{"compound": "monoclinic Ga₂Al₆P₆BiSb", "space_group": "Cm", "system": "at p = 0.5 GPa", "method": "TM", "remark": "doubtful: the average over energy may be far from the value at the Fermi level itself, and can even change the other way", "near-Fermi-level density of states (DOS, window half-width ≈ 0.4 eV) [states/eV per atom]": 0.102}
{"compound": "Nb3AlN2", "space_group": "P63/mmc", "system": "-3% biaxial strain in the (0001) plane, other dimensions held", "method": "HISS", "near-Fermi-level density of states (DOS, window half-width ≈ 0.4 eV) [states/eV per atom]": 0.473, "total energy per atom referenced to zero strain [meV/atom]": 35.34, "average in-plane normal stress (+ tensile, − compressive) [GPa]": -12.98}
{"compound": "monoclinic Al₄Co₄NbTaTi₂", "space_group": "Cm", "method": "optB88-vdW", "near-Fermi-level density of states (DOS, window half-width ≈ 0.4 eV) [states/eV per atom]": 0.689}
{"compound": "NiTi", "space_group": "P-3", "system": "+1.12% shear strain between [0001] and [1-100]", "method": "HISS", "near-Fermi-level density of states (DOS, window half-width ≈ 0.4 eV) [states/eV per atom]": 0.613}
{"compound": "rhombohedral CuCo₇Nb₃Ti", "space_group": "R3m", "system": "uniaxial strain ∥ [11-20]: -4.5%", "method": "AM05", "near-Fermi-level density of states (DOS, window half-width ≈ 0.4 eV) [states/eV per atom]": 1.403}
{"compound": "rhombohedral TaLu₆O₁₂", "space_group": "R-3", "method": "r2SCAN", "near-Fermi-level density of states (DOS, window half-width ≈ 0.4 eV) [states/eV per atom]": 0.480}
{"compound": "monoclinic PtPdFe₂Te₈", "space_group": "C2/m", "system": "ε_biax = +2% in the (001) plane", "method": "PBEsol+SOC", "near-Fermi-level density of states (DOS, window half-width ≈ 0.4 eV) [states/eV per atom]": 0.721, "max. atomic spin moment m_s [μ_B]": 0.891, "maximum on-site orbital magnetic moment (absolute value) [μ_B]": 0.090}
{"compound": "tetragonal Au₇Co", "space_group": "I4/mmm", "method": "PBEsol", "near-Fermi-level density of states (DOS, window half-width ≈ 0.4 eV) [states/eV per atom]": 0.731, "isotropic shear modulus μ (Hill approximation) [GPa]": 22.12, "isotropic Young's modulus in the Voigt–Reuss–Hill (VRH) scheme [GPa]": 63.61, "max. atomic spin moment m_s [μ_B]": 1.822, "Poisson's ratio (Voigt–Reuss–Hill average)": 0.438, "polycrystalline P-wave velocity [km/s]": 3.318}
{"compound": "tetragonal GaHf₈N₄", "space_group": "I4/m", "method": "PBEsol", "near-Fermi-level density of states (DOS, window half-width ≈ 0.4 eV) [states/eV per atom]": 0.473}
{"compound": "monoclinic GaNi₆Fe₅", "space_group": "C2/m", "method": "r2SCAN+rVV10", "near-Fermi-level density of states (DOS, window half-width ≈ 0.4 eV) [states/eV per atom]": 0.589, "spin polarization near E_F [%]": -49.76, "max. atomic spin moment m_s [μ_B]": 3.051}
{"compound": "Co2B", "space_group": "I4/mcm", "system": "spins ferromagnetic", "measured": "Co2B (tetragonal CuAl2-type, I4/mcm): ordered moment = 0.8 μB (for Co)", "method": "PBEsol", "near-Fermi-level density of states (DOS, window half-width ≈ 0.4 eV) [states/eV per atom]": 1.073, "spin polarization near E_F [%]": -47.35, "max. atomic spin moment m_s [μ_B]": 0.916}
{"compound": "cubic Al₂NiPt", "space_group": "Fm-3m", "method": "PBEsol", "near-Fermi-level density of states (DOS, window half-width ≈ 0.4 eV) [states/eV per atom]": 0.413}